Formula	Symmetry	Case	Method	Calculated smallest direct gap [eV]	expt.
Al4As5In2Sb	P3m1, trigonal	at p = 2 GPa	HSE06	1.307	-
C10H4O2Se4	P-1, triclinic	-	LDA	0.677	-
BiCa2NbO6	C2/m, monoclinic	-	SCAN	2.396	-
CuInSe3SnTe	P1, triclinic	-	HSE06	1.243	-
Ag2GeS2Se2Zn	Fmm2, orthorhombic	lattice parameters set to Ag2CdGeS2Se2 values	HSE06	0.949	-
MgCdZn2S4	I-42m	+1.5% biaxial strain in the (001) plane	TASK	3.656	-
alpha-cristobalite silica	-	-	DD-r2SCANH	10.50	SiO2 (P42/mnm): optical gap = 8.75 eV (single crystal, 290 K, optical absorption threshold)
Hf4S3Se5	Pm, monoclinic	Pm site ordering, fraction of unlike pairs = 46%	RS-DDH	1.248	-
O6Ta3Zr	R-3, rhombohedral	-	HSE06	2.197	-
Na3Mn2BiO6	C2	+0.75% biaxial strain in the (001) plane	mBJ	2.402	-
AlIn3N5Sc	Imm2, orthorhombic	-	vdW-DF-cx	0.619	-
CH2ClI	Pna2_1, orthorhombic	+1% biaxial strain parallel to (001), zero out-of-plane strain	PBE0	5.411	-